Simulation summary

Task: estimate the a Pourbaix diagram (r²SCAN, with tabulated energies of ions and oxides) result for rhombohedral Ti2WB6 (space group R-3m, #166) (pH: 7).
Answer: Pourbaix decomposition energy at pH 7 and 0 V 2.23 eV per atom, dissolved plus gaseous atom fraction on an O- and H-free basis (pH = 7, E = 0 V) 78 % and volume ratio of oxygen-containing solid products to the parent phase at pH 7 and 0 V 0.8

Q: What does a Pourbaix diagram (r²SCAN, with tabulated energies of ions and oxides) give for hexagonal LaNdThAl6 (space group P6mm, #183) (pH: 7)?
A: The Pourbaix decomposition energy at pH 7 and 0 V is 4.69 eV per atom, the dissolved plus gaseous atom fraction on an O- and H-free basis (pH = 7, E = 0 V) is 22 % and the volume ratio of oxygen-containing solid products to the parent phase at pH 7 and 0 V is 1.5.